GGA-PBE run on B2 FeRh (space group Pm-3m) finished: magnetic moment = 2.12 μB/atom [experiment: saturation moment per atom 1.85 μB (CsCl-type, polycrystal, 52.0 at.% Rh; high-temperature ferromagnetic phase, extrapolated to 0 K, magnetization)]
WC run on Fe3Co2Ni (space group P2/m) finished: magnetic moment = 1.98 μB/atom
GGA-PBE run on RuCoSi2 (space group P21) finished: magnetic moment = 0.23 μB/atom
GGA-PBE run on FeCoB (space group Ima2) finished: magnetic moment = 1.07 μB/atom
GGA-PBE run on L10 NiFe (1 1 0) (space group P4/mmm), 8.9 Å thick film finished: magnetic moment = 1.73 μB/atom
GGA-PBEsol run on NiCu (space group P-6m2), (11-20) surface, 4.9 Å film (remark: doubtful) finished: magnetic moment = 0.21 μB/atom
GGA-PBEsol run on IrCo2Ga3 (1 1 0) (space group P4/mmm), 8.3 Å thick film finished: magnetic moment = 0.00 μB/atom
GGA-PBEsol run on SrRuO3 (space group I4/mcm) finished: magnetic moment = 0.32 μB/atom [experiment: SrRuO3 (orthorhombic distorted perovskite (GdFeO3 type), Pnma): saturation moment per atom 0.28 μB (high-field magnetization)]